Calculated properties

| formula | symmetry | system | experiment | method | volume [Å³ per atom] |
|---|---|---|---|---|---|
| intermetallic NiIn3 | No. 194 | - | - | DFT (LDA) | 22 |
| zincblende ClCu | - | sphalerite-type input structure | volume = 19.90 Å³/atom (diffraction) | DFT-PBEsol | 19 |